Task: estimate the PET-MAD-S 1.6 (machine-learned potential) result for Sc3PbC in Pm-3m (+0.75% biaxial strain parallel to (001)).
Answer: volume 19.0 Å³/atom

Q: What does PBEsol give for ZrTiO4 in Cm?
A: The volume is 13.2 Å³/atom.

Q: What does PET-MAD-S 1.6 (machine-learned potential) give for perovskite KMgF3?
A: The volume is 12.6 Å³/atom.
In experiments on KMgF3 (Pm-3m), the volume is 12.67 Å³/atom (diffraction).

Task: estimate the PET-OMat-S (machine-learned potential) result for MnZnS2 in Cm (+1.5% biaxial strain parallel to (001)).
Answer: volume 21.6 Å³/atom

Task: estimate the PET-MAD-S 1.6 (machine-learned potential) result for Cd2ZnTe3 in Cm (uniaxial [001] strain of -1%).
Answer: volume 32.7 Å³/atom

Q: What does PBE give for Cd2Hg2S3Se in P3m1 (+1% biaxial strain in the (10-10) plane)?
A: The volume is 27.6 Å³/atom.

Q: What does PBE give for rock-salt SnP in Fm-3m (+3% uniaxial strain along [001])?
A: The volume is 22.2 Å³/atom.

Q: What does PET-OMAD-S (machine-learned potential) give for cubic BaSnO3 in Pm-3m (-1.2% biaxial strain in the (110) plane)?
A: The volume is 13.8 Å³/atom.
Experimentally, unstrained BaSnO3 (Pm-3m) has a volume of 13.87 Å³/atom (diffraction).

Task: estimate the PBE+D3(BJ) result for InB3N4 in P-6m2.
Answer: volume 12.1 Å³/atom

Task: estimate the PBE+D3(BJ) result for VPt2Te6 in C2/m.
Answer: volume 24.6 Å³/atom

Q: What does PET-MAD-S 1.6 (machine-learned potential) give for Sr2OS in R-3m?
A: The volume is 21.9 Å³/atom.

Task: estimate the CHGNet 0.3.0 (machine-learned potential) result for MnS in P63/mmc (remark: not the ground state).
Answer: volume 17.2 Å³/atom
When MnS (F-43m) is measured, the volume is 21.95 Å³/atom (diffraction).